{"formula": "rhombohedral BiCsSTe(11-20) slab", "sg": "R3m, rhombohedral", "case": "d_slab = 8.7 Å", "xc": "DFT-HSE06", "computed Eg^dir [eV]": 2.427}
{"formula": "TaMoReSe6", "sg": "Cm", "case": "sheet, 3 layers", "xc": "DFT (LDA)", "computed Eg^dir [eV]": 0.948}
{"formula": "In4N3As", "sg": "P3m1", "case": "(11-20) surface, 9.2 Å film", "xc": "HISS", "computed Eg^dir [eV]": 0.413}
{"formula": "BaRhO6I", "sg": "P312", "xc": "DFT-PBEsol", "computed Eg^dir [eV]": 1.528}
{"formula": "triclinic BaSiTe3", "sg": "P-1, triclinic", "xc": "PBEsol+D3(BJ)", "computed Eg^dir [eV]": 1.322}
{"formula": "orthorhombic Hg2O3Zn(100) slab", "sg": "Cmc2_1, orthorhombic", "case": "d_slab = 5.3 Å", "xc": "DFT-HSE06", "computed Eg^dir [eV]": 3.195}
{"formula": "orthorhombic F2KNO(100) slab", "sg": "Pnma, orthorhombic", "case": "d_slab = 3.4 Å", "xc": "DFT-PBEsol", "computed Eg^dir [eV]": 3.925}
{"formula": "monoclinic CdHg4S6Zn(010) slab", "sg": "Cm, monoclinic", "case": "d_slab = 12.2 Å", "xc": "DFT-PBEsol", "computed Eg^dir [eV]": 0.783}
{"formula": "orthorhombic As2BaCaCd(100) slab", "sg": "Cmc2_1, orthorhombic", "case": "d_slab = 8.8 Å", "xc": "DFT-HSE06", "computed Eg^dir [eV]": 1.211}
{"formula": "α-O5V2", "sg": "Pmmn, orthorhombic", "xc": "HISS", "computed Eg^dir [eV]": 4.507, "experiment": "smallest direct gap = 2.3 eV (powder, diffuse reflectance)"}
{"formula": "ZnTe", "sg": "Pmmn", "xc": "HSEsol", "computed Eg^dir [eV]": 2.057, "experiment": "ZnTe (cubic, F-43m): band gap = 2.26 eV (300 K)"}
{"formula": "AgH3NBr", "sg": "P21/m", "case": "(010) surface, 14.8 Å film", "xc": "HISS", "computed Eg^dir [eV]": 4.295}